At the rSCAN level, cubic cesium lead bromide (+1.2% uniaxial strain along [110]) shows a harmonic mean of the directional hole effective masses of 0.197 mₑ. Measurements on unstrained CsPbBr3 (Pnma) find a hole mass of 0.26 m_e (angle-resolved photoelectron spectroscopy). At the PBE level, rhombohedral BiAlO3 (+1.8% shear strain between [0001] and [1-100]) shows a theoretical E_gap of 2.85 eV. According to r²SCAN+D3(BJ), orthorhombic silicon diselenide (Ibam) (+3% biaxial strain in the (100) plane) (remark: without LO-TO splitting) has an ω_max(Γ) of 497 1/cm. In experiments on unstrained SiSe2 (bulk chain structure of edge-sharing tetrahedra, Ibam), the highest zone-centre phonon is 515 cm⁻¹ (Raman). According to MACE-MPA-0 (machine-learned potential), niobium dioxide (C2/m) has a V/N of 14.0 Å3/atom. In the lab, NbO2 (I41/a) shows a volume of 11.72 Å³/atom (diffraction). According to PBE, WGeSiO6 (P2) (-1.5% uniaxial strain along [001]) has a V/N of 16.4 Å3/atom. According to LDA, Pt3Pd4NiSi8 (Pm) (-1.5% uniaxial strain along [100]) has an average DOS within approximately ±0.4 eV of the Fermi level of 0.261 states/eV per atom, a total energy per atom referenced to zero strain of 1.921 meV per atom and a σ (uniaxial, tension positive) of -2.931 GPa. At the PBE level, SiGe (I-4m2) shows a harmonic mean of the directional hole effective masses of 0.121 mₑ. According to SCAN, MnSnTi2O6 (R3) has a highest spin magnetic moment among all atomic sites of 4.499 μB.